First-principles data

According to PET-MAD-S 1.6 (machine-learned potential), ZnGa2Se4 [Ama2] (+1% biaxial strain in the (001) plane) has a volume per atom of 24.6 Å³/atom. At the PBEsol level, orthorhombic TiTaC2 [Pmmn, orthorhombic] (+2.4% uniaxial strain along [100]) shows a volume per atom of 10.6 Å³/atom. According to LDA, rhombohedral LiAuTaCl6 [R3, rhombohedral] (at 1 GPa) has a volume per atom of 20.2 Å³/atom. At the PBE level, MgZn2O3 [Imm2] (at 20 GPa) shows a volume per atom of 10.9 Å³/atom. At the PET-OMat-S+D3(BJ) (machine-learned potential) level, cubic ordered Sc0.75In0.25N [P-43m, cubic] (+0.5% biaxial strain in the (111) plane) shows a volume per atom of 14.7 Å³/atom. According to GFN1-xTB (tight binding), tetragonal CoNiSi4 [P4/mmm, tetragonal] (-0.75% uniaxial strain along [001]) has a volume per atom of 14.1 Å³/atom. At the PBEsol level, La2RuAlO6 [I4/m] (+0.75% biaxial strain in the (001) plane) shows a volume per atom of 11.5 Å³/atom. At the GFN1-xTB (tight binding) level, alpha-Si3N4 (-0.5% biaxial strain in the (0001) plane) shows a volume per atom of 11.4 Å³/atom. In the lab, unstrained Si3N4 (P31c) shows a volume of 10.49 Å³/atom (diffraction). According to PBEsol, Ba3ZrTi2O9 [Cmm2] (at 7.5 GPa) has a volume per atom of 12.9 Å³/atom. At the PBE level, rhombohedral Li2SnWO6 [R3, rhombohedral] shows a volume per atom of 10.7 Å³/atom. At the PBEsol level, tetragonal YScN2 [P4/mmm, tetragonal] shows a volume per atom of 12.8 Å³/atom. According to r2SCAN+rVV10, rock-salt NaF (at 6 GPa) has a volume per atom of 10.9 Å³/atom. As measured, NaF (Fm-3m) at ambient pressure has a volume of 12.44 Å³/atom (303 K, diffraction).